Computed values

Ti4Se6TeS (No. 1), in the unit cell of Mo4Se6TeS; rev-vdW-DF2; computed band gap E_g: 0.00 eV
C18H8Se4 (P21/c); LDA; reciprocal of the direction-averaged inverse hole effective mass: 1.242 m_e
HfZr2Ag (No. 123), biaxially strained by +2% in the (110) plane; PBEsol; atomic volume: 20.9 Å³/atom
Zr3Pt2Si4 (No. 12); LDA; atomic volume: 16.1 Å³/atom
WMo3 (No. 225), pressurized to 5 GPa; HSE06; computed band gap E_g: 0.00 eV
Rh7Co (No. 139); HSE06 (remark: doubtful: it includes the strain energy of another functional's geometry); formation energy per atom: -0.09 eV atom⁻¹
PtSbSe (No. 198); LDA; atomic volume: 21.1 Å³/atom
Sc2InS (No. 166); PET-MAD-S 1.6 (machine-learned potential) (remark: without LO-TO splitting); maximum zone-center phonon frequency (no LO-TO splitting): 340 cm⁻¹
MgTi2O4 (Cmcm); r2SCAN; ρ: 4.471 g/cm3; mean nearest-neighbor separation: 2.029 Å; a-axis length: 2.875 Å; b-axis length: 9.588 Å; lattice constant c: 9.918 Å; ⟨d⟩ from the Mg site to its 6 NNs: 2.149 Å [experiment: MgTi2O4 (spinel, Fd-3m): density = 4.05 g/cm³ (pycnometry)]
HfMo2O8 (No. 164); HSE06+D3; a-axis length: 5.826 Å; ρ: 4.600 g/cm3; mean nearest-neighbor separation: 1.769 Å
SnY4S7 (No. 164); rev-vdW-DF2; computed band gap E_g: 1.49 eV
Sr2TaO4 (No. 139); PBEsol; formation energy per atom: -2.92 eV atom⁻¹
CaTiN2O8 (No. 12); sX-LDA; computed band gap E_g: 3.25 eV
ZrMo2C2 (No. 71); r2SCAN; mean density of states in a window of roughly ±0.2 eV centred on E_F: 0.553 states/eV per atom
Mn5Pb2Al (No. 139); r2SCAN (remark: doubtful; without LO-TO splitting); maximum zone-center phonon frequency (no LO-TO splitting): 269 cm⁻¹
Cu5WSi4 (No. 123); BLYP (remark: doubtful); mean density of states in a window of roughly ±0.2 eV centred on E_F: 0.528 states/eV per atom
Rb2K2AgAuP2 (No. 6), biaxially strained by -1.5% in the (010) plane; WC; computed band gap E_g: 1.00 eV
Hf4TlGaN2 (No. 187); r2SCAN; atomic volume: 16.1 Å³/atom
V3W3RhGa (R3); r2SCAN; formation energy per atom: -0.13 eV atom⁻¹
NiAg2Mn2O6 (No. 148); HSE12s (remark: not the ground state); net magnetization: 0.73 Bohr magnetons per atom
C14H8S6 (P21/c), at 4 GPa; mBEEF; CBM effective mass: 1.62 m_e
Mg2HgCdTe4 (P3m1); DD-PBE0; computed min. direct gap: 1.187 eV
RbBrCl2 (R-3m), -2% biaxial strain in the (0001) plane; HSE06; a-axis length: 6.052 Å; lattice constant c: 11.79 Å; ρ: 3.146 g/cm3; mean nearest-neighbor separation: 2.665 Å; minimum first-shell coordination distance d_min of Br: 2.382 Å; distance from bromine to the furthest atom in its first coordination sphere: 2.382 Å
LaAgO3 (No. 221); vdW-DF-cx; computed band gap E_g: 0.00 eV
Co3Si2 (R-3m), on the lattice of Co3Ge2; r2SCAN; mean density of states in a window of roughly ±0.2 eV centred on E_F: 0.630 states/eV per atom; spin polarization P close to the Fermi level: -59.01 %; max. atomic spin moment m_s: 0.641 Bohr magnetons
Mg3Y3AuSi2 (No. 189); HSE06; mean density of states in a window of roughly ±0.2 eV centred on E_F: 0.153 states/eV per atom
Cs3ReO4 (Imm2); TASK (remark: doubtful); CBM effective mass: 2.47 m_e
Al4PAsSb2 (Cm), +1.5% uniaxial strain along [001]; r2SCAN (remark: doubtful); CBM effective mass: 0.34 m_e
MnHg3Se4 (No. 215); HSE06 (remark: doubtful); computed band gap E_g: 0.26 eV
Mg6TiO8 (No. 225); HSE06; a-axis length: 8.423 Å; ρ: 3.575 g/cm3; mean nearest-neighbor separation: 2.031 Å; minimum first-shell coordination distance d_min of Mg: 2.106 Å; distance from magnesium to the furthest atom in its first coordination sphere: 2.112 Å
Ta3Au2 (No. 139); SCAN; mean density of states in a window of roughly ±0.2 eV centred on E_F: 0.587 states/eV per atom
ZrS (No. 129), -1% [100] uniaxial strain; MACE-MPA-0 (machine-learned potential); atomic volume: 18.1 Å³/atom [experiment: unstrained ZrS (P4/nmm): volume = 19.88 Å³/atom (diffraction)]